Simulation summary

Ti4GaGe (P4/mmm), on the lattice of V4GaGe / SCAN+rVV10 / theoretical band gap 0.00 eV
platinum rhodium boride PtRhB2 (#119), at a pressure of 1.5 GPa / PET-MAD-S 1.6 (machine-learned potential) (remark: without LO-TO splitting) / top optical phonon 849 cm⁻¹
RhNi3 intermetallic (#139) / r2SCAN / lowest optical phonon at the zone centre (negative if imaginary) 190.6 cm⁻¹
GaB4N3P2 (Imm2) / r2SCAN / lowest optical phonon at the zone centre (negative if imaginary) 105.5 cm⁻¹
Ca2Ba2SiGeTe8 (#6) / GAM / energy of formation -0.76 eV per atom
Sn2Ge5C (#35), (100)-plane biaxial strain: -0.8% / PET-OMat-S (machine-learned potential) / lowest optical phonon at the zone centre (negative if imaginary) 52.19 cm⁻¹
Al3PAsSb (#156) / PET-MAD-S 1.6 (machine-learned potential) / volume 24.1 Å³ per atom
nickel monoaluminide (#198) / PBEsol / volume 12.0 Å³ per atom [experimental value: NiAl (Pm-3m): volume = 11.96 Å³/atom (diffraction)]
barium copper arsenide BaCuAs2 (#63), (001)-plane biaxial strain: -1% / HSE06 / theoretical band gap 0.00 eV
SnO2 (P1) / HISS / volume 28.0 Å³ per atom [experimental value: SnO2 (P42/mnm): volume = 11.91 Å³/atom (diffraction)]
ordered In0.6Ga0.4N (#160) / PBEsol / volume 13.8 Å³ per atom
potassium rhodium telluride KRhTe2 (#164) / SCAN+rVV10 / mean electron mass 0.27 electron masses
CaGeIn4S8 (#160) / r²SCAN+D3(BJ) (remark: doubtful: it includes the strain energy of another functional's geometry) / energy of formation -0.92 eV per atom
RuTiAl intermetallic (#107) / LDA (VWN) / net moment 0.00 μB per atom
Ga5PBi2Sb2 (R3m) / MS-B86bl / density of states within about 0.2 eV of the Fermi level 0.075 states/eV per atom
Co2IrAl3 intermetallic (#123) / HSE06 / bulk modulus 181 GPa
YNi3Mn2 intermetallic (#191) / PBEsol / theoretical band gap 0.00 eV
RbPbSbCl6 (P312), at 1 GPa / PBEsol / volume 32.3 Å³ per atom
wurtzite gallium nitride, +1.2% uniaxial strain parallel to [11-20] / DD-r²SCANH / theoretical band gap 3.46 eV [experimental value: unstrained GaN (P63mc): band gap = 3.4 eV (bulk)]
Heusler SnRu2Hf / optPBE-vdW / lowest optical phonon at the zone centre (negative if imaginary) 152.6 cm⁻¹
TaMo2 intermetallic (#227) / PBEsol / energy of formation 0.05 eV per atom
WCuAl4 intermetallic (#139) / PET-MAD-S 1.6 (machine-learned potential) / energy of formation -0.11 eV per atom
strontium hafnium sulfide Sr2HfS4 (#55), -1% uniaxial strain parallel to [010] / r2SCAN / volume 24.9 Å³ per atom
strontium hafnate (#148) / r2SCAN / volume 14.8 Å³ per atom